Computed values

PbLiOF (space group P4/nmm) by PBE => V/N 13.4 Å³/atom
Al (space group Im-3m) by PBEsol => V/N 16.6 Å³/atom [lab value: Al (Fm-3m): volume 16.41 Å³/atom (diffraction)]
LiF2H (space group R-3m), (0001) plane strained biaxially by -2% by SCAN => V/N 7.8 Å³/atom
MgBi2SnO6 (space group Cm) by MACE-MPA-0 (machine-learned potential) => V/N 14.4 Å³/atom